Computed values

r2SCAN meta-GGA gives PaRuPH (P4/nmm) a g(EF) of 0.55 per eV per atom.
r2SCAN meta-GGA gives AlMg2Rh3 (Cmmm) a Rh 4d PDOS at EF (states/eV/Rh atom) of 0.43 and an Al 3p PDOS at EF (states/eV/Al atom) of 0.29.
r2SCAN meta-GGA gives Ag4AuZn (Amm2) a worst-axis ρ0λ of 11.9 ×10⁻¹⁶ Ω m².
r2SCAN meta-GGA predicts that AgZn (Cm) has a ΔEf of -0.04 eV atom⁻¹. In experiments on AgZn (Pm-3m), the formation enthalpy is -13 kJ/mol.
r2SCAN meta-GGA gives CaLa2Mg (P4/mmm) a mean Ca Bader volume of 23.0 Å^3, a mean La Bader volume of 42.2 Å^3 and a mean Mg Bader volume of 33.7 Å^3.
HSE06 hybrid DFT predicts that KLiPbSe2 (C2/m) has a computed band gap of 2.04 eV.
r²SCAN+rVV10 predicts that MgAl2Te4 (P-42m) has an average volume per atom of 32.0 Å³ per atom.
r2SCAN meta-GGA predicts that IrPd2Sc4Zn (R-3m) has an ε2 at 3 eV excluding the intraband (Drude) term of 6.7 and an ε2 at 5 eV excluding the intraband (Drude) term of 11.
r2SCAN meta-GGA predicts that NiPTi (Pnma) has an ε2 at 0.5 eV excluding the intraband (Drude) term of 55, an ε2 at 0.75 eV excluding the intraband (Drude) term of 21, an ε2 at 1 eV excluding the intraband (Drude) term of 23, an ε2 at 1.25 eV excluding the intraband (Drude) term of 26, an ε2 at 1.5 eV excluding the intraband (Drude) term of 29 and an ε2 at 2 eV excluding the intraband (Drude) term of 21.
r2SCAN meta-GGA gives Fe4Ga8Y (I4/mmm) a ΔEf of -0.24 eV atom⁻¹.
r2SCAN meta-GGA predicts that CoAu2Sn4 (C2/m) has a compression modulus of 81 GPa.
r2SCAN meta-GGA gives Co2MnW (P4/mmm) a 5d orbital population per W atom (occupied states) of 5.1, a band center ε_5d − EF of occupied W states of -3.18 eV, a 3d orbital population per Mn atom (occupied states) of 5.6, a band center ε_3d − EF of occupied Mn states of -2.76 eV, a 3d orbital population per Co atom (occupied states) of 7.7 and a band center ε_3d − EF of occupied Co states of -2.77 eV.